Computed values

Formula	Space group	Functional	Volume [Å³/atom]	experiment
potassium neptunium plutonium selenide K$_{2}$NpPuSe$_{4}$	P2/m	r2SCAN+rVV10	30	-
C$_{24}$H$_{18}$Cl$_{4}$N$_{2}$O$_{8}$	P$\bar{1}$	r2SCAN+rVV10	10	-
LaMg$_{4}$Zn$_{2}$ intermetallic	P4$_{2}$/mnm	r²SCAN	23	-
RhPdCuSn intermetallic	F$\bar{4}$3m	r²SCAN	15	-
thallium barium rhenium nitride TlBa$_{2}$ReN$_{4}$	P2$_{1}$/m	r²SCAN	20	-
TiTa2Nb5	I4/mmm	r²SCAN	18	-
C17H18N2O	P21	r2SCAN+rVV10	9	-
rubidium aluminum thorium telluride RbAlThTe$_{4}$	P2$_{1}$/m	r2SCAN+rVV10	36	-
Lu6FeSb2	P-62m	r²SCAN	25	volume 24.87 Å³/atom (diffraction)
Ba2CoTaO6	I4/mmm	r2SCAN+U	13	-
titanium iron boride Ti$_{3}$FeB$_{7}$	Cmcm	r²SCAN	9	-
Li2USe3	C2/m	r²SCAN	23	-
In2CrS4	Imma	r²SCAN	22	-
LaScAg2Sn2	P3m1	r²SCAN	24	-
Sc$_{10}$C$_{3}$Sb$_{4}$	I4/mmm	r²SCAN	19	-
LaPuH$_{2}$Cl$_{4}$	P$\bar{6}$m2	r2SCAN+rVV10	22	-
yttrium palladium phosphide Y$_{2}$Pd$_{6}$P	Fm$\bar{3}$m	r²SCAN	18	-
palladium gold arsenide Pd$_{8}$Au$_{2}$As	P4/mmm	r²SCAN	16	-
ZnInGaTeS3	P1	r2SCAN+rVV10	25	-
yttrium copper silicide Y$_{2}$Cu$_{3}$Si	Fmmm	r²SCAN	18	-
zirconium cobalt iridium antimonide Zr$_{2}$CoIrSb$_{2}$	Pm	r²SCAN	20	-
Ti$_{4}$Mo$_{2}$Al$_{3}$ intermetallic	C2/m	r²SCAN	16	-
SrLaGa$_{2}$ intermetallic	Amm2	r²SCAN	29	-
CH2N5Rb	Pnma	r2SCAN+rVV10	12	-
mercury thallium telluride Hg$_{2}$Tl$_{6}$Te$_{3}$	P$\bar{1}$	r2SCAN+rVV10	33	-
Y$_{3}$RhIr$_{2}$ZnIn$_{2}$	Amm2	r²SCAN	20	-
Rb$_{6}$OBr$_{4}$	R$\bar{3}$c	r2SCAN+rVV10	36	volume 36.95 Å³/atom (diffraction)
C$_{12}$H$_{12}$CuN$_{2}$O$_{6}$	Cc	r2SCAN+rVV10	10	-
YRuSb	Pnma	r²SCAN	21	-
C12H17N4O6P	Pmn21	r2SCAN+rVV10	9	-
Sr4SnSbO	Cmcm	r2SCAN+rVV10	31	-
strontium nickel silicide SrNi$_{5}$Si$_{3}$	Cmcm	r²SCAN	14	-